[r2SCAN meta-GGA] CsSnCl3 in Pna21, no. 33: formation energy from the elements = -1.63 eV/atom
[GGA-PBEsol] Ca3Al8B12 in P4/mmm: formation energy from the elements = -0.25 eV/atom
[r2SCAN meta-GGA] LaScGe in I4/mmm, no. 139: formation energy from the elements = -0.83 eV/atom
[GGA-PBEsol] Mg4Hg3P2 in P-3m1: formation energy from the elements = -0.23 eV/atom
[r2SCAN meta-GGA] ReO3 in P6322: formation energy from the elements = -1.69 eV/atom [measured: ReO3 (Pm-3m): formation enthalpy = -147 kcal/mol (298 K)]
[r2SCAN meta-GGA] BaRh2C in P4/mmm, no. 123: formation energy from the elements = -0.16 eV/atom
[GGA-PBEsol] BaAg2CuTe3 in C2/m, no. 12: formation energy from the elements = -0.51 eV/atom
[r2SCAN meta-GGA] NaTl3 in P6/mmm, no. 191: formation energy from the elements = -0.04 eV/atom
[r2SCAN+rVV10] Rb2Hg3Sn2F12 in C2/m, no. 12: formation energy from the elements = -2.46 eV/atom
[r2SCAN meta-GGA] InThSe in P4/nmm, no. 129: formation energy from the elements = -1.25 eV/atom
[HSE06 hybrid DFT] Li3CoF5 in P21: formation energy from the elements = -2.85 eV/atom
[HSE06 hybrid DFT] Ag2S in Cmcm, no. 63: formation energy from the elements = -0.15 eV/atom [measured: Ag2S (α): formation enthalpy = -31.8 kJ/mol (298 K)]
[HSE06 hybrid DFT] cubic double perovskite Pb2MgWO6: formation energy from the elements = -1.87 eV/atom
[GGA-PBE] Zr4PdZn in Cmmm, no. 65: formation energy from the elements = -0.34 eV/atom
[r2SCAN+D4] BiTeCl in P63mc: formation energy from the elements = -0.71 eV/atom [measured: formation enthalpy = -165.2 kJ/mol (298 K, from decomposition vapour pressure data)]
[r2SCAN+rVV10] LiTiCoSn in F-43m, no. 216: formation energy from the elements = -0.40 eV/atom